DFT results

Th2Se5 in No. 60 by optB88-vdW -> E_f -1.62 eV atom⁻¹
ilmenite NaBiO3 in No. 148 by revPBE+D3 -> E_f -1.18 eV atom⁻¹
TlGaTe2 in No. 140 by DFT (LDA) -> E_f -0.31 eV atom⁻¹
Zn3P2S8 in P-4n2 by OFR2 -> computed minimum direct energy gap 2.38 eV; vs measured: band gap 3.12 eV (optical)
orthorhombic Ag2SO4 by DFT-PBE -> V/N 14.8 Å3/atom; vs measured: volume 13.40 Å³/atom (diffraction)
KSb5S8 in No. 7, cell and ions relaxed in r2SCAN+rVV10 by r²SCANh -> computed bandgap energy 2.26 eV; vs measured: optical gap 1.82 eV (crystalline)
CaTi2O4-type MgCr2O4 by r²SCAN+rVV10 -> E_f -2.60 eV atom⁻¹; vs measured: MgCr2O4 (Fd-3m): formation enthalpy -426.3 kcal/mol (298 K)
3R-ZrCl2 by MACE-MPA-0 (a learned potential that was trained on PBE), at its own relaxed structure and not DFT's -> V/N 25.1 Å3/atom; vs measured: volume 21.33 Å³/atom (diffraction)
BaTm2ZnO5 in No. 62 by DFT-PBEsol -> static relative permittivity 19.5; vs measured: static permittivity 16.1 (at 9.9 GHz)
zinc-blende InP by SCAN -> rigidity modulus μ of the isotropic aggregate 35.2 GPa, E_iso 90.3 GPa, Poisson's ratio (polycrystalline average) 0.282, second-order elastic constant C11 98.9 GPa, second-order elastic constant C12 54.0 GPa, second-order elastic constant C13 54.0 GPa; vs measured: shear modulus 33 GPa, Young's modulus 92 GPa (zincblende, single crystal, 300 K, any direction within (111) plane, derived from measured elastic constants, ultrasound velocity), Poisson's ratio 0.36, C11 101.1 GPa, C12 56.1 GPa
Ba4Ag3Ge20 in No. 223 by B3LYP -> V/N 25.4 Å3/atom; vs measured: volume 23.59 Å³/atom (diffraction)
CrOCl in No. 59 by DFT (r2SCAN) -> V/N 16.4 Å3/atom
LiNO3 in No. 167 by DFT-PBEsol -> E_f -1.08 eV atom⁻¹; vs measured: formation enthalpy -483.1 kJ/mol (298 K)
TaCl3 in No. 12 by AM05 (remark: it relaxed far from the starting structure) -> Ta spin moment 0.00 μ_B
GdPd in No. 63 by DFT-PBE -> V/N 23.2 Å3/atom; vs measured: volume 22.41 Å³/atom (diffraction)
CdCl2-type NiI2 by PBE0 -> computed minimum direct energy gap 3.26 eV; vs measured: NiI2 (P-3m1): band gap 1.76 eV (film, 2 layers, 2 K, scanning tunnelling spectroscopy)
α-FeP4 by DFT-PBEsol -> cell parameter a 4.569 Å, cell parameter along the b axis 13.553 Å, lattice parameter c 6.942 Å, lattice angle β 101.48 °
CeSi in No. 62 by r²SCAN0 -> V/N 24.9 Å3/atom; vs measured: volume 24.42 Å³/atom (diffraction)
BaPd(IO3)4 in No. 1 by hybrid DFT (HSE06) -> cell parameter a 5.960 Å, cell parameter along the b axis 7.447 Å, lattice parameter c 8.149 Å, unit cell angle ∠(b, c) 105.20 °, lattice angle β 95.15 °, interaxial angle gamma 112.59 °
filled skutterudite CeFe4P12 in No. 204 by DFT (LDA) -> magnetic moment 0.00 μ_B/atom
Sr5Nb4O15 in P-3c1 by revPBE+D3 -> computed minimum direct energy gap 3.06 eV; vs measured: optical gap 4.04 eV (at an unstated temperature, from the onset of diffuse reflectance, on a powder)
PbHfO3 in Pbam by DFT (r2SCAN) -> cell parameter a 5.861 Å, cell parameter along the b axis 11.726 Å, lattice parameter c 8.186 Å; vs measured: a = 5.858, b = 11.722, c = 8.225 Å (diffraction, on the paper's own axes)
CuN3 in I41/a by r²SCANh -> electronic dielectric constant 4.46
B31 NiSi by hybrid DFT (HSE06) -> rigidity modulus μ of the isotropic aggregate 94.6 GPa, E_iso 242 GPa, Poisson's ratio (polycrystalline average) 0.282, second-order elastic constant C11 300 GPa, second-order elastic constant C12 178 GPa, second-order elastic constant C13 94.5 GPa; vs measured: NiSi (Pnma): Young's modulus 132 GPa (average for polycrystalline thin film)